First-principles data

Calculations on a sheet of 1T-HfS2 in P-3m1 (1 layer) with optB86b-vdW yield an ionization energy of 6.47 eV.
With PET-OMat-S (machine-learned potential), we obtain for diamond cubic Si in Fd-3m an average volume per atom of 20.4 A^3/atom. Measurements on it find a volume of 20.02 Å³/atom (diffraction).
Calculations on a (001)-cut slab of Au3Ag2 (about 7 Å thick ({110} on the underlying cubic axes), with Cd for the outermost Ag) with PBEsol (remark: doubtful) yield an electron work function of 4.08 eV.
With PBE, we obtain for the L12-ordered Fe3Pt(1 1 1) surface (4.3 Å film) an avg. NN distance r_NN of 2.611 angstrom, a slab thickness between the outermost nuclei of 2.170 angstrom and a shortest interatomic distance d_min of 2.598 angstrom.
With PBEsol, we obtain for a sheet of Nb3WTe6S2 an electron work function of 5.04 eV.
With PW91, we obtain for the SiS2(0 0 1) surface in Pa-3 (11.4 Å film) (remark: doubtful: the cells may differ in a second way, such as a distortion that only some of them made, so their differences needn't come from the stated change) a theoretical smallest valence-to-conduction band gap at the same k-point of 2.126 eV.
With r2SCAN+D3(BJ), we obtain for BiSbTe3 in R3m a unit-cell edge length a of 4.337 angstrom, a cell length c of 31.13 angstrom, a mass per unit volume of 7.010 g/cm³, an avg. NN distance r_NN of 3.059 angstrom and an average layer-to-layer distance of 10.38 angstrom.
Calculations on a Li_i^{0} center in bcc Li (32-atom cell) with PBE yield an electronic density of states near the Fermi level (within about 0.4 eV) of 0.470 states/eV per atom.
With PBEsol, we obtain for In2Ga4AlAuSb8 in Cm (remark: doubtful: it includes the strain energy of another functional's geometry) a heat of formation of -0.02 eV atom⁻¹.
With PET-OMat-S (machine-learned potential), we obtain for IrPtAg2 in Pmm2 an average volume per atom of 16.2 A^3/atom.
With PBEsol, we obtain for K4ZnP2 in R-3m an average volume per atom of 33.4 A^3/atom. Experiment gives it a volume of 34.53 Å³/atom (diffraction).
Calculations on a neutral Al vacancy in In2GaAlSb4 in P1 (32-atom cell) with AM05 yield a theoretical energy of the lowest unoccupied state relative to the highest occupied state of 0.000 eV.